Simulation summary

At the SevenNet-0 (machine-learned potential) level, NdNiPdAl3 (space group P63/mmc) (-1.5% biaxial strain in the (0001) plane) shows a volume of 17.2 Å3/atom.
According to PBEsol, B2 LuAu (space group Pm-3m) has a volume of 21.1 Å3/atom. When it is measured, the volume is 21.35 Å³/atom (diffraction).
According to PBEsol, BaSrHf₂O₆ (space group P4/mmm, tetragonal) (P4/mmm-type order, 67% pairs of dissimilar atoms) has a volume of 14.0 Å3/atom.
According to SevenNet-0 (machine-learned potential), RuNi₆Al (space group P4/mmm, tetragonal) (uniaxially strained by -0.8% along [110]) has a volume of 11.4 Å3/atom.
According to r2SCAN, MgZn₄O₅ (space group I4̄m2, tetragonal) has a volume of 11.8 Å3/atom.
At the PBEsol level, BaSrZr₂O₆ (space group P4/mmm, tetragonal) (biaxial ε∥ = -1%, (001) plane) shows a volume of 14.2 Å3/atom.
At the PBEsol level, PbSb (space group P-6m2) shows a volume of 27.9 Å3/atom.
According to SevenNet-0 (machine-learned potential), ilmenite-type ZnSiO3 (space group R-3) has a volume of 9.4 Å3/atom. Experimentally, ZnSiO3 (C2/c) has a volume of 11.05 Å³/atom (diffraction).
At the PBE+U level, VTaO4 (space group P-4m2) shows a volume of 10.3 Å3/atom.
According to PET-OMAD-S (machine-learned potential), rock-salt InN (space group Fm-3m) (started as Cmcm) has a volume of 12.6 Å3/atom. Measurements on InN (P63mc) find a volume of 15.39 Å³/atom (diffraction).
According to PBEsol, Ca3Au8 (space group Im-3m) has a volume of 21.6 Å3/atom.
According to GFN1-xTB (tight binding), SiGe (space group Imm2, orthorhombic) (biaxial ε∥ = -1.5%, (100) plane) has a volume of 22.7 Å3/atom.
According to PBEsol, InAl₇N₈ (space group Cmmm, orthorhombic) has a volume of 8.9 Å3/atom.
According to PET-OMat-S (machine-learned potential), HfFe₂ (space group Fd3̄m, cubic) has a volume of 14.0 Å3/atom.
At the MACE-MPA-0 (machine-learned potential) level, Hf3SnS8 (space group P-4m2) shows a volume of 21.2 Å3/atom.
According to rigid-ion Morse (force field), MgScAlO4 (space group R3m) (+0.5% biaxial strain in the (0001) plane) has a volume of 10.8 Å3/atom.
At the PBEsol level, hexagonal diamond Si (space group P63/mmc) (+2.4% uniaxial strain along [0001]) shows a volume of 20.3 Å3/atom. When unstrained Si (Fd-3m) is measured, the volume is 20.02 Å³/atom (diffraction).
According to PBE, BaPdZnAs₂ (space group C2/m, monoclinic) (biaxial ε∥ = +0.8%, (001) plane) has a volume of 23.0 Å3/atom.
At the PBEsol level, LaNi₂Sn₂ (space group I4/mmm, tetragonal) (external pressure of 8 GPa) shows a volume of 18.9 Å3/atom.
According to PBEsol, CaH12O6Br2 (space group P321) has a volume of 10.4 Å3/atom. When CaH12O6Br2 (P321) is measured, the volume is 11.04 Å³/atom (diffraction).
At the PBEsol level, Mg₄SeTe₃ (space group R3m, rhombohedral) shows a volume of 31.5 Å3/atom.
At the r2SCAN level, Ge₃S₂Se (space group P3̄m1, trigonal) shows a volume of 20.4 Å3/atom.
According to PBEsol, ZrGeSi2O8 (space group C2/m) (at 2 GPa) has a volume of 9.4 Å3/atom.
According to MACE-MPA-0 (machine-learned potential), VZr (space group Pm3̄m, cubic) has a volume of 18.5 Å3/atom.
At the SevenNet-l3i5 (machine-learned potential) level, Bi₃AlO₆ (space group R3, rhombohedral) shows a volume of 14.5 Å3/atom.
According to SevenNet-0 (machine-learned potential), Mo₅RuAl₂ (space group P4̄m2, tetragonal) (biaxial ε∥ = -0.8%, (110) plane) has a volume of 15.2 Å3/atom.
According to PBE, TaNbW2 (space group P2/m) has a volume of 17.0 Å3/atom.
At the PBE level, Au₇GeSi (space group P3m1, trigonal) shows a volume of 18.0 Å3/atom.
At the r2SCAN+D3(BJ) level, Hf2ZrTaSe8 (space group P2/m) shows a volume of 24.3 Å3/atom.
At the SevenNet-0 (machine-learned potential) level, Cu₂NiPbS₄ (space group I4̄, tetragonal) shows a volume of 20.1 Å3/atom.
According to PET-OMat-S (machine-learned potential), Ga2Al3P2As3 (space group Cm) (+1.2% biaxial strain in the (001) plane) has a volume of 22.8 Å3/atom.
According to PBEsol, lead tetrafluorostannate (PbSnF₄) (space group C222₁, orthorhombic) (biaxial ε∥ = +2%, (010) plane) has a volume of 18.3 Å3/atom.